DFT results

- HgS2Te3Zn4 (Cm), neutral mercury-on-zinc antisite defect (Hg(Zn)) (site 2 of 4), 30-atom cell: r2SCAN+D4 calculated widest gap near the Fermi level 0.745 eV, calculated gap between filled and empty levels 0.745 eV
- anatase O2Ti (I41/amd): r²SCAN calculated widest gap near the Fermi level 2.528 eV, calculated gap between filled and empty levels 2.528 eV [lab value: band gap 3.2 eV (anatase)]
- Hf3TiS4Se4 (P-3m1), Cl substituting for S (site 2 of 2), 1 in 12: HSE06+D3(BJ) calculated widest gap near the Fermi level 0.392 eV, calculated gap between filled and empty levels 0.000 eV
- Al2GaPSb2 (Cm), arsenic-for-phosphorus substitution (As(P)), 1 in 6: HISS calculated widest gap near the Fermi level 1.715 eV, calculated gap between filled and empty levels 1.715 eV
- CdSe2Te6Zn7 (Pmm2), neutral copper in an interstitial position (Cu(i)), 32-atom cell: r²SCAN calculated widest gap near the Fermi level 1.279 eV, calculated gap between filled and empty levels 0.000 eV
- Cd3MgS3Se (P3m1): r²SCAN calculated widest gap near the Fermi level 1.536 eV, calculated gap between filled and empty levels 1.536 eV
- BeF4Sr (P21/c), gallium-for-beryllium substitution (Ga(Be)), 1 in 8: LC-ωPBE (remark: doubtful) calculated widest gap near the Fermi level 8.143 eV
- BaO6OsPb (P312), neutral xenon in an interstitial position (Xe(i)), 27-atom cell: DD-r2SCANH calculated widest gap near the Fermi level 1.018 eV, calculated gap between filled and empty levels 0.817 eV